First-principles data

We ran PBE+D3(BJ) on hafnium titanium chloride (HfTiCl8) (P2) and found that its a-axis length is 6.054 Å, its cell parameter along the b axis is 7.292 Å, its c-axis length is 6.206 Å, its theoretical density is 3.252 g/cm3, its avg. NN distance rNN is 2.322 Å and its ∠(a, c) of the conventional cell is 108.1 degrees.

We ran PBEsol on Y2HfNb (Pmm2) and found that its density of states within about 0.2 eV of the Fermi energy is 1.222 states/eV per atom and its Fermi velocity averaged over the Fermi surface is 2.526 10⁵ m/s.

When Ge1 Ni3 Pt1 Si3 (Pm) ((010)-plane biaxial strain: +2%) is calculated with PBE, the density of states within about 0.2 eV of the Fermi energy is 0.336 states/eV per atom, the energy difference ΔE with respect to the unstrained lattice is 6.110 meV per atom and the average in-plane stress (tensile positive) is 3.127 GPa.

When Bi2 Ge1 Te4 (R-3m) is calculated with rVV10 (remark: without LO-TO splitting), the top zone-centre optical mode is 140 1/cm. Experiment gives it a highest zone-centre phonon of 152 cm⁻¹ (single crystal, 300 K, Raman scattering).

We ran r2SCAN on sodium cobalt palladium oxide (Na2Co3PdO6) (C2/m) and found that its highest spin magnetic moment among all atomic sites is 2.580 μB.

We ran r2SCAN on HgZnSeTe (R3m) and found that its lowest optical phonon frequency at Γ (imaginary shown as negative) is 27.34 1/cm.

We ran r²SCAN+rVV10 on titanium aluminum nitride (Ti3AlN4) (R-3m) and found that its density of states within about 0.2 eV of the Fermi energy is 0.366 states/eV per atom.

When In2 N1 Sb1 (P-4m2) is calculated with PBE, the Fermi velocity averaged over the Fermi surface is 5.284 10⁵ m/s.

When double perovskite Ba2ScNbO6 is calculated with SevenNet-l3i5 (machine-learned potential), the average volume per atom is 14 Å3/atom.

We ran r²SCAN+SOC on intermetallic ThRh2 (P6_3/mmc) (external pressure of 1.5 GPa) and found that its density of states within about 0.2 eV of the Fermi energy is 0.246 states/eV per atom.

We ran PBEsol on zirconium(IV) oxide (Pbca) and found that its Hill-averaged shear modulus GH is 66.95 GPa, its Young's modulus (Voigt–Reuss–Hill average) is 178.5 GPa, its isotropic Poisson ratio (VRH) is 0.333, its longitudinal wave speed cL in a polycrystal is 7.189 km s⁻¹ and its isotropic aggregate VS is 3.598 km s⁻¹. Experiment gives ZrO2 (baddeleyite, P21/c) a shear modulus of 97 GPa. Experiment gives ZrO2 (phase not stated) a Young's modulus of 200 GPa (ceramic, in tension), a Poisson's ratio of 0.3 (ceramic), a longitudinal speed of sound of 7020 m/s (ceramic, sample density 5.70 g/cm3) and a transverse speed of sound of 3660 m/s (ceramic, sample density 5.70 g/cm3).

When Mg2 O6 Si1 Ti1 (R3) (-3% strain along [1-100], no Poisson relaxation) is calculated with PBE, the orientationally averaged effective hole mass (harmonic average) is 1.553 m0, the energy difference ΔE with respect to the unstrained lattice is 10.68 meV per atom and the axial stress under uniaxial loading (tensile positive) is -11.47 GPa.

We ran SevenNet-l3i5 (machine-learned potential) on Hg5 S1 Te4 (R3m) and found that its bulk modulus is 35 GPa.

When sodium gadolinium nickel oxide (NaGdNi6O8) (R3) is calculated with PBE+U, the highest spin magnetic moment among all atomic sites is 6.830 μB.

We ran PBEsol on intermetallic TiFe2 (C2/m) (remark: not the ground state) and found that its average volume per atom is 12 Å3/atom. As measured, TiFe2 (P63/mmc) has a volume of 12.89 Å³/atom (diffraction).

We ran LDA on intermetallic NbVZn6 (P4/mmm) ((001)-plane biaxial strain: +1.5%) and found that its density of states within about 0.2 eV of the Fermi energy is 0.450 states/eV per atom.